Calculations on Ba2MgCl6 [P-3m1] with BLYP+D3(BJ) yield a calculated smallest valence-to-conduction band gap at the same k-point of 4.363 eV. With HSE03, we obtain for ordered Sn$_{0.2}$Si$_{0.8}$ [R-3m] (remark: doubtful: the step to a band edge, which was taken from another method's bands, may not hold here) a calculated bandgap of 0.52 eV. Calculations on a sheet of PbSe with RPBE yield a calculated smallest valence-to-conduction band gap at the same k-point of 1.389 eV. Calculations on Ga2AlPAs2 [P3m1] with DFT (PBEsol) (remark: without LO-TO splitting) yield a highest-frequency Γ mode without LO–TO splitting of 412 cm^-1. With hybrid DFT (HSE06), we obtain for perite PbBiO$_2$Cl a calculated bandgap of 3.10 eV. In experiments on it, the optical gap is 2.45 eV (at an unstated temperature, by diffuse reflectance, on a powder). With DFT (r2SCAN), we obtain for BaHfGe$_2$Cl [Cc] (uniaxial [100] strain of +2.4%) an a-axis lattice constant of 16.80 Å, a lattice parameter b of 5.365 Å, a unit-cell edge length c of 6.117 Å, a theoretical density of 6.131 g/cc, a ⟨d$_{NN}$⟩ of 2.710 Å and a minimum first-shell distance around Cl of 2.642 Å. With DFT (PBE), we obtain for In$_5$AlP$_6$ [P-4m2] (uniaxial [001] strain of +2.4%) an avg. transverse strain ε$_T$ of -0.799 %. With DFT (PBEsol), we obtain for AsTe [Fm-3m] a ΔE$_f$ of 0.06 eV per atom. Calculations on CsCl-type RhIn with DFT (PBE) yield an average DOS within approximately ±0.2 eV of the Fermi level of 0.575 states/eV per atom, a polarization-averaged intraband plasma energy of 4.816 eV and a directionally averaged resistivity–mean free path product of 12.14 10⁻¹⁶ Ω m². Calculations on Ge$_7$Si$_5$ [P3m1] (ε$_{biax}$ = -1.5% in the (10-10) plane) with DFT (PBEsol) yield an energy difference ΔE with respect to the unstrained lattice of 5.400 meV atom⁻¹ and a half-trace of the in-plane stress tensor (compression negative) of -2.738 GPa. Calculations on BiSbS$_3$ [Cm] with PBEsol+D3(BJ) (remark: doubtful: it includes the strain energy of another functional's geometry) yield a ΔE$_f$ of -0.41 eV per atom. Calculations on Sr2HfSnO6 [Fm-3m] with PET-OMat-S (machine-learned potential) yield a softest optical mode frequency at q = 0 (negative if unstable) of -154.5 cm^-1. With DFT (PBEsol), we obtain for YScGaN$_3$ [P3m1] (keeping the YScInN$_3$ lattice) an electron effective mass of 0.41 mₑ. Calculations on ordered Hg$_{0.5}$Zn$_{0.5}$Se [P3m1] with MACE-MPA-0 (machine-learned potential) yield a Hill shear modulus of 16.31 GPa, an E$_{Hill}$ of 43.79 GPa, an elastic stiffness c11 of 65.51 GPa, an elastic stiffness c12 of 36.80 GPa, an elastic stiffness c13 of 30.78 GPa and an elastic stiffness c33 of 92.26 GPa. Calculations on ordered Mg$_{0.5}$Cd$_{0.25}$Zn$_{0.25}$O [P3m1] (at a pressure of 1.5 GPa) with PET-MAD-S 1.6 (machine-learned potential) yield an average volume per atom of 12.7 Å^3/atom. Calculations on rock-salt GeS [Fm-3m] with DFT (r2SCAN) yield a polycrystalline P-wave velocity of 5.563 km/s, a shear sound speed (polycrystalline) of 3.420 km/s and a Θ$_D$ (elastic) of 416.7 K. Calculations on In$_2$AlSbAs$_2$ [I-4m2] (ε$_{biax}$ = -2% in the (001) plane) with DFT (PBE) (remark: without LO-TO splitting) yield a highest-frequency Γ mode without LO–TO splitting of 327 cm^-1. Calculations on YSc2In2N5 [R3m] (R3m order with 25% unlike pairs) with PET-OMat-S (machine-learned potential) yield an average volume per atom of 12.7 Å^3/atom. With DFT (r2SCAN), we obtain for PbSiGe$_2$ [P3m1] (ε$_{biax}$ = -1.6% in the (0001) plane) an average DOS within approximately ±0.4 eV of the Fermi level of 0.173 states/eV per atom. Calculations on ZrPtS$_4$ [P2/m] (ε$_{biax}$ = -3% in the (100) plane) with PBE+D3(BJ) yield an a-axis lattice constant of 5.764 Å, a lattice parameter b of 3.503 Å, a unit-cell edge length c of 5.656 Å, a theoretical density of 6.038 g/cc, a ⟨d$_{NN}$⟩ of 2.441 Å and a minimum first-shell distance around Pt of 2.409 Å. With DFT (r2SCAN), we obtain for WO$_3$ [Cmcm] (uniaxial [100] strain of -3%) an electron effective mass of 0.36 mₑ. Experimentally, unstrained WO3 (P21/c) has an electron mass of 0.9 m_e (298 K, approximate value). With DFT (r2SCAN), we obtain for B2PN [P-4m2] an electron effective mass of 0.31 mₑ. Calculations on VGeSi [I4mm] with PET-OMat-S (machine-learned potential) yield a K$_0$ of 150 GPa. Calculations on SnSi7 [Pmm2] (on the lattice of GeSi7) with PET-OMAD-S (machine-learned potential) yield a softest optical mode frequency at q = 0 (negative if unstable) of 59.23 cm^-1.